First-principles data

compound & space group & case & theory & V/N [A^3/atom] & experiment \\
\hline
monoclinic W$_{2}$InCuO$_{8}$ & No. 3 & - & PBEsol & 11.6 & W2InCuO8 (C2/c): volume = 11.68 Å³/atom (diffraction) \\
epsilon-tantalum nitride & No. 189 & -1.5% biaxial strain in the (0001) plane & PET-OMAD-S (machine-learned potential) & 11.0 & unstrained TaN (P-62m): volume = 11.34 Å³/atom (diffraction) \\
tetragonal HfAl$_{2}$BaO$_{6}$ & No. 123 & at 20 GPa & revTPSS & 9.6 & - \\
alpha-quartz silica & - & -1% biaxial strain in the (0001) plane & Tersoff (force field) & 13.6 & unstrained SiO2 (P3221): volume = 13.03 Å³/atom (diffraction) \\
monoclinic Al$_{2}$GaPAs$_{2}$ & No. 8 & -2.25% biaxial strain in the (001) plane & PBE & 22.0 & - \\
NaLi2F3 & I4/mmm & -1% uniaxial strain along [001] & PBE & 10.1 & - \\
CdSb & P4/mmm & - & MACE-MPA-0 (machine-learned potential) & 29.2 & CdSb (Pbca): volume = 28.46 Å³/atom (diffraction) \\
BaPbHf2O6 & Pmm2 & - & SevenNet-l3i5 (machine-learned potential) & 14.7 & - \\
hexagonal sodium scandium tetrafluoride (NaScF$_{4}$) & No. 174 & - & r2SCAN & 10.5 & NaScF4 (P31): volume = 12.50 Å³/atom (293 K, diffraction) \\
orthorhombic TiVSi$_{2}$ & No. 47 & - & PET-OMat-S (machine-learned potential) & 13.8 & - \\
A-type Y2O3 & P-3m1 & - & r2SCAN+D3(BJ) & 13.4 & Y2O3 (Ia-3): volume = 15.07 Å³/atom (298 K, diffraction) \\
trigonal ZnMgO$_{2}$ & No. 156 & +1% biaxial strain in the (0001) plane & LDA & 11.5 & - \\
cubic Laves phase V$_{2}$Hf & - & - & r2SCAN & 16.1 & volume = 16.54 Å³/atom (diffraction) \\
trigonal calcium phosphide (Ca$_{3}$P$_{2}$) & No. 164 & -2% uniaxial strain along [11-20] & PET-OMat-S (machine-learned potential) & 26.6 & - \\
HfGeO4 & I-4m2 & - & CHGNet 0.3.0 (machine-learned potential) & 12.6 & HfGeO4 (I41/a): volume = 10.34 Å³/atom (diffraction) \\
hexagonal MgAg$_{7}$ & No. 187 & - & r2SCAN & 17.4 & - \\